Computed values

r²SCAN+rVV10 gives rhombohedral AgZr3Te6 (space group #148) a bulk modulus of 42 GPa.

r²SCAN+rVV10 predicts that monoclinic AgBO2 (space group #14) has a bulk modulus of 63 GPa.

r²SCAN+rVV10 predicts that Sr4SiI2Br2 (space group C2/m) has a bulk modulus of 18 GPa.

GGA-PBE predicts that CePt4B (space group P6/mmm) has a bulk modulus of 180 GPa.

r²SCAN predicts that monoclinic In3AlTe6 (space group #8) has a bulk modulus of 14 GPa.

r²SCAN gives tetragonal Zr6Co2Cu (space group #140) a bulk modulus of 115 GPa.

GGA-PBE predicts that cubic AlMoF6 (space group #225) has a bulk modulus of 108 GPa.

r²SCAN gives KBaRe2O6 (space group P4/mmm) (no spin) a bulk modulus of 216 GPa.

r²SCAN gives 15R-ZnS a bulk modulus of 78 GPa. When ZnS (F-43m) is measured, the bulk modulus is 77.1 GPa.

r²SCAN gives orthorhombic CoAsS (space group #31) a bulk modulus of 141 GPa.

GGA-PBE gives orthorhombic TaW2B3 (space group #63) (no spin) a bulk modulus of 323 GPa.

r²SCAN+rVV10 gives orthorhombic PtSnTe (space group #29) a bulk modulus of 112 GPa.

r²SCAN+rVV10 gives monoclinic TlAuI3 (space group #14) a bulk modulus of 17 GPa.

r²SCAN+rVV10 gives monoclinic Mg2NiH4 a bulk modulus of 60 GPa.

r²SCAN gives trigonal MoAlSi (space group #151) a bulk modulus of 190 GPa.

r²SCAN predicts that hexagonal ThAlSi (space group #187) has a bulk modulus of 104 GPa.

r²SCAN+rVV10 gives rhombohedral Tl2Pb(SeO4)2 (space group #166) a bulk modulus of 47 GPa.

r²SCAN+U gives rock-salt MnO (space group #225) a bulk modulus of 161 GPa. Measurements on it find a bulk modulus of 144 GPa (rocksalt (B1), Murnaghan fit, K' = 3.3, static compression).

GGA-PBE gives cubic DyMg7 (space group #229) a bulk modulus of 37 GPa.

r²SCAN predicts that antifluorite Mg2Sn (space group #225) has a bulk modulus of 46 GPa. Measurements on it find a bulk modulus of 41.3 GPa (single crystal, from measured single-crystal elastic constants).

GGA-PBE predicts that cubic Y3Mg13 (space group #229) has a bulk modulus of 38 GPa.

r²SCAN gives orthorhombic MoCoP (space group #62) a bulk modulus of 265 GPa.

r²SCAN gives cubic Lu3PbC (space group #221) a bulk modulus of 92 GPa.

r²SCAN gives cubic GdAuTl (space group #216) a bulk modulus of 73 GPa.

r²SCAN predicts that PbGeO3 (space group Pm-3m) has a bulk modulus of 193 GPa. Experimentally, PbGeO3 (Pm-3m) has a bulk modulus of 196 GPa (powder, Birch-Murnaghan fit to diamond-anvil-cell P-V data).

r²SCAN gives hexagonal TiWOs2B2 (space group #189) (no spin) a bulk modulus of 329 GPa.

r²SCAN predicts that Ni3Pd3SiAs2 (space group P-62m) has a bulk modulus of 172 GPa.

r²SCAN predicts that hexagonal LuGaAl (space group #187) has a bulk modulus of 86 GPa.

GGA-PBE gives B2 LuAu a bulk modulus of 96 GPa.

r²SCAN gives tetragonal CaIr4Be2Zn2 (space group #139) a bulk modulus of 120 GPa.

r²SCAN gives tetragonal RbCuWS4 (space group #82) a bulk modulus of 19 GPa.

r²SCAN gives orthorhombic W2Re4B3 (space group #72) a bulk modulus of 384 GPa.